[r2SCAN+rVV10] Ga3Y5 (space group P6_3/mcm, hexagonal) (remark: doubtful: it includes the strain energy of another functional's geometry): ΔH_f = -0.61 eV atom⁻¹
[WC] Heusler Co2MnSi (remark: doubtful: it includes the strain energy of another functional's geometry): ΔH_f = -0.49 eV atom⁻¹; vs expt.: formation enthalpy -169.6 kJ/mol, or -0.4394 eV/atom (powder, 298 K, high-temperature direct synthesis calorimetry)
[DFT (PBEsol)] Al6As3GaP4 (space group R3m, rhombohedral): ΔH_f = -0.48 eV atom⁻¹
[optB88-vdW] C2Lu3 (space group P-3m1, trigonal) (remark: doubtful: it includes the strain energy of another functional's geometry): ΔH_f = -0.49 eV atom⁻¹
[DFT-LDA] Sn2Cd2SeTe3 (space group I4/mmm) (remark: doubtful: it includes the strain energy of another functional's geometry): ΔH_f = -0.28 eV atom⁻¹
[SCAN] HfK2Li2Te4 (space group C2/m, monoclinic): ΔH_f = -1.12 eV atom⁻¹
[DFT-LDA] U2PtC2 (space group I4/mmm): ΔH_f = -0.22 eV atom⁻¹
[WC] Sc2BiSbO6 (space group R3): ΔH_f = -2.55 eV atom⁻¹
[DFT (r2SCAN)] SrNiGe3 (space group I4mm): ΔH_f = -0.47 eV atom⁻¹
[hybrid DFT (HSE06)] Ba5OP2Se (space group P4/mmm, tetragonal): ΔH_f = -1.66 eV atom⁻¹
[DFT (PBEsol)] CrPt6Zr (space group P4/mmm, tetragonal): ΔH_f = -0.62 eV atom⁻¹
[DFT (r2SCAN)] O5P2Pb2 (space group Immm, orthorhombic): ΔH_f = -1.11 eV atom⁻¹
[hybrid DFT (HSE06)] CdO8Zn7 (space group P3m1, trigonal) (remark: doubtful: it includes the strain energy of another functional's geometry): ΔH_f = -1.48 eV atom⁻¹
[DFT (PBEsol)] AlCu7 (space group P2/m, monoclinic): ΔH_f = -0.07 eV atom⁻¹
[DFT (PBEsol)] C5CrMo3W (space group Amm2, orthorhombic): ΔH_f = -0.17 eV atom⁻¹
[DFT (r2SCAN)] YAlPAs (space group Cm): ΔH_f = -0.98 eV atom⁻¹
[DFT (PBEsol)] Ni2In3Bi (space group Fmm2): ΔH_f = -0.10 eV atom⁻¹
[SevenNet-0+D3(BJ) (machine-learned potential)] O2Ti (space group P6_3/mmc, hexagonal): ΔH_f = -2.93 eV atom⁻¹; vs expt.: O2Ti (phase not stated): formation enthalpy -939.7 kJ/mol, or -3.246 eV/atom (298.15 K)
[DFT (r2SCAN)] PtSbSe (space group P213): ΔH_f = -0.48 eV atom⁻¹
[optB88-vdW] As3PS2Te4 (space group Cm, monoclinic) (remark: doubtful: it includes the strain energy of another functional's geometry): ΔH_f = -0.05 eV atom⁻¹
[SevenNet-l3i5 (machine-learned potential)] LaCoSb (space group I41md) (remark: doubtful: it relaxed to a cell whose proportions differ from the given one's by over 8%): ΔH_f = -0.63 eV atom⁻¹
[SCAN] AgAuCs6Se2 (space group P-6m2, hexagonal): ΔH_f = -0.64 eV atom⁻¹
[DFT (PBEsol)] EuNi4Sb2 (space group R-3m, rhombohedral): ΔH_f = -0.42 eV atom⁻¹
[PET-OMAD-S (machine-learned potential)] Hg2Mg2S3Te (space group Cm, monoclinic): ΔH_f = -0.67 eV atom⁻¹
[vdW-DF3-opt2] C4Si3W (space group R3m, rhombohedral) (remark: doubtful: it includes the strain energy of another functional's geometry): ΔH_f = 0.00 eV atom⁻¹
[rVV10] MoS8Ta2W (space group Pmm2, orthorhombic): ΔH_f = -1.03 eV atom⁻¹
[DFT (PBEsol)] GaInN2Y4 (space group P-6m2, hexagonal): ΔH_f = -1.13 eV atom⁻¹
[DFT (PBEsol)] Al4GaP4Sb (space group R3m, rhombohedral): ΔH_f = -0.39 eV atom⁻¹
[DFT (PBEsol)] Sn2Hg2SeTe3 (space group Cmmm): ΔH_f = -0.20 eV atom⁻¹
[r2SCAN+rVV10] Sn5S2Se8 (space group C2/m): ΔH_f = -0.46 eV atom⁻¹
[PET-OMat-S (machine-learned potential)] Co3Nb2Si (space group P6_3/mmc, hexagonal): ΔH_f = -0.47 eV atom⁻¹
[DFT (r2SCAN)] CaGe2S3 (space group I4/mmm, tetragonal): ΔH_f = -0.89 eV atom⁻¹